DFT results

| formula | symmetry | case | functional | remark | result | experimental value |
|---|---|---|---|---|---|---|
| PtNiSi2 | Pmn21 | -1.6% biaxial strain in the (100) plane | MACE-MPA-0 (machine-learned potential) | - | mean atomic volume 13.7 Å3/atom | - |
| WMoS4 | - | two-dimensional crystal, +4% equibiaxial in-plane strain | Stillinger-Weber (force field) | - | strain energy 36.50 meV atom⁻¹; mean in-plane 2D stress (positive = tensile) 4.699 N/m | - |
| cubic perovskite SrTiO3 | - | uniaxial strain ∥ [111]: +0.5% | SevenNet-l3i5 (machine-learned potential) | - | mean atomic volume 12.3 Å3/atom | unstrained SrTiO3 (Pm-3m): volume 11.91 Å³/atom (diffraction) |
| TaMn2 | P63/mmc | - | LAK | doubtful | magnetization M 0.91 μB per atom | - |
| PtPdGe2 | #11 | - | DFT (PBEsol) | - | a-axis length 5.732 angstrom; lattice parameter b 3.645 angstrom; lattice constant c 6.133 angstrom; ρ_calc 11.58 g cm⁻³; mean distance to the closest neighbouring atom 2.487 angstrom; lattice angle β of the conventional cell 90.12 deg | - |
| AlN | #216 | +2% biaxial strain parallel to (111) | r2SCAN meta-GGA | without LO-TO splitting | top zone-centre optical mode 649 cm-1 | AlN (F-43m): highest zone-centre phonon 646 cm⁻¹ (film, infrared spectroscopic ellipsometry) |
| Al2TeSe | #160 | +1.5% shear deformation between [11-20] and [0001] | SevenNet-l3i5+D3(BJ) (machine-learned potential) | - | strain energy 0.149 meV atom⁻¹; shear stress 0.111 GPa | - |
| CaCl2-type VO2 | Pnnm | - | DFT (PBE) | - | ρ_calc 4.602 g cm⁻³; mean distance to the closest neighbouring atom 1.925 angstrom; a-axis length 4.588 angstrom; lattice parameter b 4.588 angstrom; lattice constant c 2.843 angstrom; shortest distance between vanadium and a neighbouring atom 1.925 angstrom | VO2 (monoclinic, P21/c): density 4.65 g/cm³ (X-ray density) |
| HfCrCSi | #160 | - | DFT-LDA | - | electronic density of states near the Fermi level (within about 0.2 eV) 0.600 states/eV per atom; ⟨vF⟩ 2.334 10⁵ m/s | - |
| GaAl3As3Sb | #8 | - | DFT-LDA | - | shortest As–X distance (X in the first shell) 2.420 angstrom; longest center-to-vertex distance in the As coordination polyhedron 2.478 angstrom | - |
| CsTlHfF6 | #156 | - | PET-MAD-S 1.6 (machine-learned potential) | - | bulk elastic modulus 26 GPa | - |
| NbMoN2 | #187 | -1% biaxial strain parallel to (0001) | r2SCAN meta-GGA | - | electronic density of states near the Fermi level (within about 0.2 eV) 0.503 states/eV per atom; ⟨vF⟩ 3.679 10⁵ m/s; strain energy 4.765 meV atom⁻¹; average in-plane stress (tensile positive) -7.173 GPa | - |
| Zn4ZrBi2As2 | P4/mmm | - | rev-vdW-DF2 | - | electronic density of states near the Fermi level (within about 0.2 eV) 0.406 states/eV per atom | - |
| MnPtNi2 | #25 | - | SevenNet-0 (machine-learned potential) | - | GH 56.41 GPa; polycrystalline Young's modulus (Hill) 152.3 GPa | - |
| LiGaAsCl | #24 | ε_biax = +2% in the (010) plane, all other strains zero | HSE06@PBE | - | theoretical minimum direct band gap 1.960 eV | - |
| MnGeO3 | #161 | - | DFT (PBEsol) | doubtful: it includes the strain energy of another functional's geometry | heat of formation -1.52 eV per atom | - |
| Be4Se3S | P-43m | - | HSE06@PBE | - | theoretical minimum direct band gap 3.454 eV | - |
| Al4TeSeS2 | #156 | - | HSE06 hybrid DFT | - | theoretical minimum direct band gap 1.917 eV | - |
| HfZr2TiO8 | C222 | - | DFT-LDA | - | average electron effective mass 0.78 m0 | - |
| Hg3SO6 | #152 | +2.4% biaxial strain parallel to (0001) | rev-vdW-DF2 | - | mean atomic volume 15.2 Å3/atom | unstrained Hg3SO6 (P31): volume 14.37 Å³/atom (diffraction) |
| spinel MgAl2S4 | - | +1% biaxial strain parallel to (001) | DFT (PBE) | - | mean atomic volume 19.4 Å3/atom | unstrained MgAl2S4 (Pnma): volume 19.10 Å³/atom (diffraction) |
| Ta3VO10 | #6 | +1.2% biaxial strain parallel to (001) | DFT-LDA | - | hole eff. mass (directional harmonic avg.) 2.397 m0; strain energy 3.432 meV atom⁻¹; average in-plane stress (tensile positive) 3.433 GPa | - |
| NaNdZr2O6 | #225 | at a pressure of 10 GPa | DFT (PBE) | - | electronic density of states near the Fermi level (within about 0.2 eV) 0.827 states/eV per atom; near-EF spin polarization 91.43 %; largest single-site spin moment (m_max) 2.960 Bohr magnetons | - |
| Hf2SnGeO8 | #65 | ε_biax = +1.5% in the (010) plane, all other strains zero | PBE0@PBE | - | theoretical minimum direct band gap 4.259 eV | - |
| CdSnO2 | #99 | lattice fixed to that of MgSnO2 | HSE06@PBE | - | theoretical minimum direct band gap 1.559 eV | - |
| SiSSe | #156 | - | r²SCAN+rVV10 | - | hole eff. mass (directional harmonic avg.) 0.584 m0 | - |
| SrPbSn2O6 | #25 | - | mBJ | - | average electron effective mass 0.28 m0 | - |
| InAlGa2N3P | Pm | -3% biaxial strain in the (001) plane | SevenNet-0 (machine-learned potential) | - | mean atomic volume 14.1 Å3/atom | - |
| Sn3Si5 | #15 | - | GFN1-xTB (tight binding) | - | mean atomic volume 25.5 Å3/atom | - |
| Li2F | P-3m1 | -0.8% uniaxial strain along [11-20] | DFT (PBEsol) | doubtful | electronic density of states near the Fermi level (within about 0.2 eV) 0.134 states/eV per atom | - |
| Ca2TiZrO6 | #123 | at a pressure of 8 GPa | r2SCAN meta-GGA | - | mean atomic volume 12.2 Å3/atom | - |
| RbB2C6 | #38 | - | DFT (PBE) | - | ρ_calc 2.225 g cm⁻³; mean distance to the closest neighbouring atom 1.651 angstrom; lattice parameter b 5.111 angstrom; lattice constant c 9.051 angstrom; mean Rb-site bond distance (CN = 12) 3.266 angstrom | - |